## PbTi2O6 (Pbcn, No. 60), temperature: 300, grain: 20
r²SCAN results
max. principal κ_L (300 K, BTE, r2SCAN): 4.53 W/(m·K)
isotropic average of the lattice thermal conductivity tensor at 300 K without isotopic disorder (phonon Boltzmann equation, r2SCAN meta-GGA): 3.99 W/(m·K)
proportion of heat-carrying phonon scattering due to four-phonon interactions in an r2SCAN BTE calculation at 300 K: 5.9 %
r2SCAN BTE mean free path Λ_50 at 50% thermal conductivity accumulation at 300 K: 37.2 nm
κ_ph,a (300 K, r2SCAN BTE): 4.24 W/(m·K)
lattice thermal conductivity along the b axis at 300 K (BTE, r2SCAN): 3.08 W/(m·K)

## BaTi2O5 (Pnma)
r²SCAN results
max. principal κ_L (300 K, BTE, r2SCAN): 5.34 W/(m·K)

## Ba2TeCl2 (P-3m1, No. 164)
r²SCAN results
max. principal κ_L (300 K, BTE, r2SCAN): 2.73 W/(m·K)

## ordered GeSe0.25S0.75 (P-1, No. 2)
r2SCAN+rVV10 results
max. principal κ_L (300 K, BTE, r2SCAN): 7.54 W/(m·K)

## Al2SiTe (I-42d, No. 122)
r2SCAN+rVV10 results
max. principal κ_L (300 K, BTE, r2SCAN): 16.62 W/(m·K)

## ordered Ga0.125Al0.875N (Cm, No. 8)
r²SCAN results
max. principal κ_L (300 K, BTE, r2SCAN): 147.10 W/(m·K)

## KSmS2 (R-3m)
r²SCAN results
max. principal κ_L (300 K, BTE, r2SCAN): 4.96 W/(m·K)

## Cu3TaTeSe2S (Cm, No. 8)
r2SCAN+rVV10 results
max. principal κ_L (300 K, BTE, r2SCAN): 5.40 W/(m·K)

## In2Se2S (P61, No. 169), temperature: 300
r²SCAN results
max. principal κ_L (300 K, BTE, r2SCAN): 1.39 W/(m·K)
isotropic average of the lattice thermal conductivity tensor at 300 K without isotopic disorder (phonon Boltzmann equation, r2SCAN meta-GGA): 1.32 W/(m·K)
proportion of heat-carrying phonon scattering due to four-phonon interactions in an r2SCAN BTE calculation at 300 K: 10.2 %
r2SCAN BTE mean free path Λ_50 at 50% thermal conductivity accumulation at 300 K: 67.4 nm
κ_ph,a (300 K, r2SCAN BTE): 1.27 W/(m·K)
lattice thermal conductivity along the b axis at 300 K (BTE, r2SCAN): 1.27 W/(m·K)

## SiTe (Cmc21, No. 36)
r2SCAN+D4 results
max. principal κ_L (300 K, BTE, r2SCAN): 14.19 W/(m·K)
gain in phonon thermal conductivity at 300 K on removing isotope scattering (r2SCAN with a dispersion correction): 4.9 %

## CuZn2GaTe4 (I-42m, No. 121)
r²SCAN results
max. principal κ_L (300 K, BTE, r2SCAN): 12.27 W/(m·K)
r2SCAN gain in phonon thermal conductivity at 300 K with all elements monoisotopic: 2.49 %

## ZrSbO4 (P-1, No. 2)
r²SCAN results
max. principal κ_L (300 K, BTE, r2SCAN): 2.32 W/(m·K)

## Li2CdSnTe4 (I-4, No. 82)
r²SCAN results
max. principal κ_L (300 K, BTE, r2SCAN): 3.47 W/(m·K)
r2SCAN gain in phonon thermal conductivity at 300 K with all elements monoisotopic: 1.4 %

## Ga4Sb3P (P-43m)
r2SCAN+rVV10 results
max. principal κ_L (300 K, BTE, r2SCAN): 22.63 W/(m·K)

## Ba3(AsO4)2 (R-3m, No. 166)
r²SCAN results
max. principal κ_L (300 K, BTE, r2SCAN): 1.64 W/(m·K)

## Ce3Pt3Sb4 (I-43d, No. 220)
r²SCAN results
max. principal κ_L (300 K, BTE, r2SCAN): 2.23 W/(m·K)

## MgZn2Se3 (Cc, No. 9)
r²SCAN results
max. principal κ_L (300 K, BTE, r2SCAN): 12.28 W/(m·K)

## MgPtAu2O4 (P2/m)
r²SCAN results
max. principal κ_L (300 K, BTE, r2SCAN): 32.63 W/(m·K)

## MgGeP2 (I-42d)
r²SCAN results
max. principal κ_L (300 K, BTE, r2SCAN): 25.86 W/(m·K)
isotropic average of the lattice thermal conductivity tensor at 300 K without isotopic disorder (phonon Boltzmann equation, r2SCAN meta-GGA): 24.99 W/(m·K)
proportion of heat-carrying phonon scattering due to four-phonon interactions in an r2SCAN BTE calculation at 300 K: 6.4 %
r2SCAN BTE mean free path Λ_50 at 50% thermal conductivity accumulation at 300 K: 197.0 nm
κ_ph,a (300 K, r2SCAN BTE): 22.57 W/(m·K)
lattice thermal conductivity along the b axis at 300 K (BTE, r2SCAN): 22.57 W/(m·K)

## PbSb2Te4 (R-3m, No. 166)
r2SCAN+rVV10 results
max. principal κ_L (300 K, BTE, r2SCAN): 1.32 W/(m·K)

## α-GaGeTe
r2SCAN+D4 results
max. principal κ_L (300 K, BTE, r2SCAN): 20.57 W/(m·K)

## chalcopyrite CuGaTe2, temperature: 300, grain: 2
r2SCAN+rVV10 results
max. principal κ_L (300 K, BTE, r2SCAN): 13.20 W/(m·K)
isotropic average of the lattice thermal conductivity tensor at 300 K without isotopic disorder (phonon Boltzmann equation, r2SCAN meta-GGA): 13.47 W/(m·K)
proportion of heat-carrying phonon scattering due to four-phonon interactions in an r2SCAN BTE calculation at 300 K: 15.5 %
r2SCAN BTE mean free path Λ_50 at 50% thermal conductivity accumulation at 300 K: 197.2 nm
κ_ph,a (300 K, r2SCAN BTE): 13.19 W/(m·K)
lattice thermal conductivity along the b axis at 300 K (BTE, r2SCAN): 13.19 W/(m·K)
experiment: thermal conductivity = 8 W/(m K) (polycrystal, 295 K, laser flash with Dulong-Petit heat capacity)

## ZnBeSi2N4 (I-4, No. 82)
r²SCAN results
max. principal κ_L (300 K, BTE, r2SCAN): 61.21 W/(m·K)

## MgZnSi2P4 (I-4)
r²SCAN results
max. principal κ_L (300 K, BTE, r2SCAN): 19.56 W/(m·K)
r2SCAN gain in phonon thermal conductivity at 300 K with all elements monoisotopic: 3.17 %

## ordered In0.875Al0.125P (F-43m, No. 216), temperature: 300, grain: 1
r2SCAN+rVV10 results
max. principal κ_L (300 K, BTE, r2SCAN): 35.75 W/(m·K)
isotropic average of the lattice thermal conductivity tensor at 300 K without isotopic disorder (phonon Boltzmann equation, r2SCAN meta-GGA): 35.98 W/(m·K)
proportion of heat-carrying phonon scattering due to four-phonon interactions in an r2SCAN BTE calculation at 300 K: 18.4 %
r2SCAN BTE mean free path Λ_50 at 50% thermal conductivity accumulation at 300 K: 488.4 nm
κ_ph,a (300 K, r2SCAN BTE): 35.75 W/(m·K)
lattice thermal conductivity along the b axis at 300 K (BTE, r2SCAN): 35.75 W/(m·K)

## Cd2ZnS3 (Cc)
r2SCAN+rVV10 results
max. principal κ_L (300 K, BTE, r2SCAN): 7.66 W/(m·K)

## Cd2SnSe4 (I-4, No. 82)
r2SCAN+rVV10 results
max. principal κ_L (300 K, BTE, r2SCAN): 3.69 W/(m·K)

## moissanite-6H (SiC)
r²SCAN results
max. principal κ_L (300 K, BTE, r2SCAN): 420.91 W/(m·K)

## Li2O (Fm-3m)
r²SCAN results
max. principal κ_L (300 K, BTE, r2SCAN): 22.40 W/(m·K)

## cubic BAs (F-43m)
r²SCAN results
max. principal κ_L (300 K, BTE, r2SCAN): 1408.43 W/(m·K)
r2SCAN gain in phonon thermal conductivity at 300 K with all elements monoisotopic: 17.5 %

## half-Heusler HfPdSn (F-43m, No. 216)
r²SCAN results
max. principal κ_L (300 K, BTE, r2SCAN): 15.42 W/(m·K)

## BaGa2Te2Se2 (Cccm, No. 66)
r²SCAN results
max. principal κ_L (300 K, BTE, r2SCAN): 2.29 W/(m·K)